DFT results

compound & space group & case & functional & remark & result & measured \\
\hline
Al2AsP & P-4m2 & 1 + 1 superlattice & LDA & - & computed Eg 1.13 eV & - \\
CHfTiW & No. 187 & - & GGA-PBE & doubtful: it includes the strain energy of another functional's geometry & formation energy from the elements -0.26 eV/atom & - \\
FeNb2RuSb2 & No. 115 & - & LDA & - & computed Eg 0.25 eV & - \\
Ni3S2Y2 & No. 166 & - & r²SCAN & - & volume per atom 16.9 A^3/atom & - \\
aluminum arsenide & - & - & GFN1-xTB (tight binding) & - & volume per atom 21.7 A^3/atom & volume 22.67 Å³/atom (diffraction) \\
BeS3Zn2 & No. 156 & - & GGA-PBEsol & - & theoretical density 3.720 g/cc; mean nearest-neighbor separation 2.205 Å; a 3.670 Å; lattice constant c 9.028 Å; ⟨d⟩ from the Be site to its 4 NNs 2.175 Å & - \\
Mo3Ta2 & No. 166 & - & GGA-PBEsol & - & elastic constant C33 346.5 GPa; elastic constant C44 120.9 GPa; Drude plasma energy ħω_p averaged over directions 6.569 eV; ωp (basal plane) 6.841 eV; intraband plasma frequency ωp (E ∥ c) 5.988 eV; bulk resistivity × MFP, directional mean 8.893 10⁻¹⁶ Ω m² & - \\
GeIn2MgN4 & No. 82 & - & GGA-PBEsol & - & volume per atom 13.5 A^3/atom & - \\